| Crystal | Space group | System | Theory | Remark | Result | experiment |
|---|---|---|---|---|---|---|
| trigonal ZrNb3C2P2 | #156 | - | MACE-MPA-0 (machine-learned potential) | - | atomic volume 14.1 Å³ per atom | - |
| BaBiO3 | P-1 | - | DFT-PBEsol | - | atomic volume 16.4 Å³ per atom | BaBiO3 (C2/m): volume 16.35 Å³/atom (diffraction) |
| trigonal Eu2H3I | #164 | - | SevenNet-l3i5 (machine-learned potential) | - | polycrystalline shear modulus in the Voigt-Reuss-Hill approximation 19.35 GPa; E_Hill 49.98 GPa; C11 67.75 GPa; C12 27.30 GPa; C13 22.63 GPa; C33 79.15 GPa | - |
| y-Y2Si2O7 | - | (001) plane strained biaxially by +2% | DFT-PBEsol | - | m_e* 0.47 m_0 | - |
| orthorhombic BaCu2TiS4 | #23 | at 3 GPa | sX-LDA | - | calculated electronic band gap 1.61 eV | - |
| orthorhombic Fe5CoGa2 | #55 | -1.5% strain along [100], no Poisson relaxation | DFT-PBEsol | - | calculated electronic band gap 0.00 eV | - |
| hexagonal ScAuAl | #190 | (10-10) plane strained biaxially by +1.6% | SG4 | - | near-Fermi-level density of states (DOS, window half-width ≈ 0.4 eV) 0.478 states/eV per atom; average in-plane normal stress (+ tensile, − compressive) 2.809 GPa | - |
| tetragonal MnFe11Co4Pd2Ni2 | #107 | - | PET-OMat-S (machine-learned potential) | without LO-TO splitting | ω_max(Γ) 316 1/cm | - |